Calculated properties

Within r2SCAN+U, wolframite-type ReMnO4 is found to have a principal EFG component Vzz at the Mn site of -2.09 ×10²¹ V/m², an EFG asymmetry parameter η at the Mn site of 0.93, a Mn quadrupolar coupling magnitude of 16.7 MHz, a max. NQR freq. (Mn) of 4.47 MHz, a principal EFG component Vzz at the Re site of -7.74 ×10²¹ V/m² and an EFG asymmetry parameter η at the Re site of 0.73.

ZnCu2Fe (P4mm) was studied in r2SCAN meta-GGA, where its L* value equals 78, its CIE 1976 a* coordinate equals 5, its CIELAB b* equals 5 and its CIELAB chroma equals 7.

Within r2SCAN meta-GGA, GeAs2O7 (P-1) is found to have a Ge 4s electron count per atom (filled states) of 0.6, a centre of gravity of the occupied Ge 4s states with respect to the top of the valence band of -8.64 eV, a Ge 4p electron count per atom (filled states) of 1.0, a centre of gravity of the occupied Ge 4p states with respect to the top of the valence band of -5.52 eV, an As 4s electron count per atom (filled states) of 0.5 and a centre of gravity of the occupied As 4s states with respect to the top of the valence band of -9.13 eV.

FeCO7S (P-1) was studied in HSE06 hybrid DFT, where its computed Eg^dir equals 2.40 eV.

AsTe (P-1) was studied in HSE06 hybrid DFT, where its computed VBM–CBM gap equals 0.30 eV.

Within r2SCAN meta-GGA, GaAg2Ca5 (I4/mcm) is found to have a reflectivity for light of wavelength 450 nm of 67 %, a reflectivity for light of wavelength 550 nm of 67 %, a reflectivity for light of wavelength 633 nm of 68 % and a reflectivity for light of wavelength 650 nm of 68 %.

CrSr2Br6 (P2_1/c) was studied in r2SCAN+U+rVV10, where its m(Cr) equals 3.55 μ_B.

NbRb2OCl5 (I4mm) was studied in r2SCAN+rVV10, where its effective hole mass parallel to the ab plane equals 3.5 m_0 and its effective mass of holes in the c direction equals 1.4 m_0.

UGd2S5 (Pnma) was studied in r2SCAN shifted to the HSE06 gap, where its refractive index in the long-wavelength limit equals 2.73, its electronic contribution to the dielectric constant equals 7.45, its refractive index n (λ = 589 nm) equals 2.97, its long-wavelength Δn equals 0.146, its birefringence (λ = 589 nm) equals 0.078 and its direct absorption edge (α = 1 μm⁻¹) equals 1.68 eV.

Within r2SCAN meta-GGA, InAu2Mg3 (Pmc2_1) is found to have an ε2^inter(3 eV) of 8.4 and an ε2^inter(5 eV) of 2.5.

NiCuTl2Cl6 (I4/mmm) was studied in r2SCAN+U, where its formation energy from the elements equals -0.98 eV atom⁻¹.

Within r2SCAN meta-GGA, Y2In3Al3 (Pmmm) is found to have a N(EF) of 0.38 per eV per atom.

AlAuCe (Pnma) was studied in r2SCAN meta-GGA, where its stiffness coefficient c44 equals 44.9 GPa, its stiffness coefficient c55 equals 28.8 GPa and its stiffness coefficient c66 equals 26.9 GPa.

PbLiKSe2 (C2/m) was studied in r2SCAN+rVV10, where its hole DOS effective mass equals 4.5 m_0, its effective density of states for holes at T = 300 K equals 2.4e+20 per cm³ and its splitting of the top two valence bands equals 0.07 eV.

PdMg7 (R-3m) was studied in r2SCAN meta-GGA, where its ε2^inter(0.5 eV) equals 52, its ε2^inter(0.75 eV) equals 29, its ε2^inter(1 eV) equals 44, its ε2^inter(1.25 eV) equals 62, its ε2^inter(1.5 eV) equals 45 and its ε2^inter(2 eV) equals 17.

Within HSE06 hybrid DFT, SnCu2TlBr8 (P-1) is found to have a computed Eg^dir of 0.93 eV and a computed band gap with SOC of 0.92 eV.

Within r2SCAN meta-GGA, Zr3Ir2Zn (Pmma) is found to have a N(EF) of 0.39 per eV per atom.

Within r2SCAN meta-GGA, Cu2SBr2 (C2/m) is found to have a σ_abs/V for a small spherical nanoparticle in water at λ = 400–700 nm of 7.3 μm²/μm³ and a σ_abs/V for a small spherical nanoparticle in water at λ = 700–1350 nm of 16 μm²/μm³.

Within r2SCAN+rVV10 shifted to the HSE06 gap, Cs2BaThSe4 (P2/m) is found to have a refractive index in the long-wavelength limit of 2.19, an electronic contribution to the dielectric constant of 4.80, a refractive index n (λ = 589 nm) of 2.33, a long-wavelength Δn of 0.097, a birefringence (λ = 589 nm) of 0.130 and a direct absorption edge (α = 1 μm⁻¹) of 3.19 eV.

Within r2SCAN meta-GGA, GaZnPt2La (I-4m2) is found to have a principal EFG component Vzz at the La site of 11.0 ×10²¹ V/m², an EFG asymmetry parameter η at the La site of 0.00, a La quadrupolar coupling magnitude of 54.6 MHz, a max. NQR freq. (La) of 11.7 MHz, a principal EFG component Vzz at the Zn site of -0.08 ×10²¹ V/m² and an EFG asymmetry parameter η at the Zn site of 0.00.

Within r2SCAN+U+rVV10 shifted to the HSE06 gap, VYKCl6 (P-31c) is found to have a RI at 589 nm (polarization ⊥ c) of 1.72 and a refractive index nc at 589 nm of 1.69.

AlTaMn2 (Fm-3m) was studied in r2SCAN meta-GGA, where its L* value equals 73, its CIE 1976 a* coordinate equals 5, its CIELAB b* equals -6 and its CIELAB chroma equals 7.

Within r2SCAN+rVV10, AuLaSe2 (Pbcm) is found to have an average QTAIM atomic volume of La of 21.2 Å3, an average QTAIM atomic volume of Au of 23.4 Å3 and an average QTAIM atomic volume of Se of 27.1 Å3.

NiKRbH6 (P3m1) was studied in r2SCAN+rVV10, where its computed VBM–CBM gap equals 3.57 eV.

C16H15NO2 (P-1) was studied in r2SCAN+rVV10, where its stiffness coefficient c24 equals -1.5 GPa, its stiffness coefficient c25 equals -0.1 GPa, its stiffness coefficient c26 equals 1.7 GPa, its stiffness coefficient c34 equals -0.5 GPa, its stiffness coefficient c35 equals -2.6 GPa and its stiffness coefficient c36 equals 0.4 GPa.

In experiments on Ni3TeO6 (R3), the volume is 10.37 Å³/atom (292 K, diffraction). Within r2SCAN+U, Ni3TeO6 (R-3) is found to have an atomic volume of 10.9 Å3/atom.

Within r2SCAN meta-GGA, Ti4PtC2 (Cmcm) is found to have a Ti 3d partial density of states at the Fermi level per eV per Ti atom of 0.60, a Pt 5d partial density of states at the Fermi level per eV per Pt atom of 0.24 and a C 2p partial density of states at the Fermi level per eV per C atom of 0.078.

GaAu2Y (P6_3/mmc) was studied in r2SCAN meta-GGA, where its N(EF) with SOC equals 0.47 per eV per atom.

WCoSr2O6 (P2_1/c) was studied in r2SCAN+U, where its stiffness coefficient c11 equals 242 GPa, its stiffness coefficient c12 equals 95.4 GPa, its stiffness coefficient c13 equals 124 GPa, its stiffness coefficient c22 equals 235 GPa, its stiffness coefficient c23 equals 102 GPa and its stiffness coefficient c33 equals 222 GPa.

InMn2NaCl6 (C2/c) was studied in r2SCAN+U+rVV10, where its Néel temperature equals 24 K, its TMF equals 54 K, its asymptotic Curie temperature equals -59 K, its width of the magnon spectrum equals 5.4 meV, its spin-wave velocity along the fastest direction equals 2.5 km s⁻¹ and its lowest magnon velocity equals 0.75 km s⁻¹.

RhCoSrAs2 (I-4m2) was studied in r2SCAN + SOC, where its anisotropy constant K equals -0.28 MJ/m³ and its E_MCA equals -0.17 meV per magnetic atom.

Within r2SCAN meta-GGA, Au8Pd4Ca (I4/mmm) is found to have a σ_abs/V for a small spherical nanoparticle in water at λ = 400–700 nm of 20 μm²/μm³ and a σ_abs/V for a small spherical nanoparticle in water at λ = 700–1350 nm of 6.1 μm²/μm³.